Calculated properties

Al<sub>4</sub>As<sub>3</sub>BP<sub>2</sub> (space group R3m); HSE06; theoretical minimum vertical band gap 1.291 eV; hole effective mass (harmonic mean over directions) 0.286 m_0
Hf<sub>2</sub>Si (space group I4/mcm); r2SCAN; formation energy -0.79 eV per atom [observed: formation enthalpy -190 kJ/mol, or -0.65 eV/atom (298 K)]
Al<sub>5</sub>Nb (space group Amm2); HSE03; theoretical energy gap 0.00 eV
C<sub>3</sub>Si<sub>2</sub>Ti (space group P3m1); evGW0@r2SCAN; theoretical energy gap 1.96 eV
Ba<sub>2</sub>O<sub>6</sub>SeZn (space group Fm-3m); r2SCAN; lowest optical-branch frequency at the BZ center (negative for an imaginary mode) 127.5 cm⁻¹
C<sub>2</sub>N<sub>2</sub>S<sub>2</sub>Zn (space group C2/m); HSE06 (remark: doubtful); hole effective mass (harmonic mean over directions) 0.989 m_0
MoTi<sub>2</sub> (space group I4/mmm); OFR2; cell volume per atom 16.2 A^3/atom
Rh2O3(II)-type Ga<sub>2</sub>O<sub>3</sub>, +2% uniaxial strain along [001], other dimensions held; HSE06 (remark: without LO-TO splitting); ω<sub>max</sub>(Γ) 711 cm⁻¹ [observed: unstrained Ga2O3 (beta (monoclinic), C2/m): highest zone-centre phonon 766.2 cm⁻¹ (single crystal, Raman spectroscopy)]
AgKO<sub>2</sub>S<sub>2</sub>Zn<sub>3</sub> (space group Cm); HSE06 (remark: doubtful: the cell and its end members may not have kept one structure); E<sub>mix</sub> (ref. KAgZn<sub>3</sub>O<sub>4</sub> and KAgZn<sub>3</sub>S<sub>4</sub>, both Cm) 72.84 meV/atom
BaFeO3 (space group Pm-3m), -0.75% biaxial strain in the (001) plane; PBEsol+SOC; theoretical energy gap 0.00 eV
As2OS2 (space group P4/nmm); rVV10; lowest optical-branch frequency at the BZ center (negative for an imaginary mode) -237.7 cm⁻¹
ZrTaNb2 (space group Fm-3m); r2SCAN; formation energy 0.09 eV per atom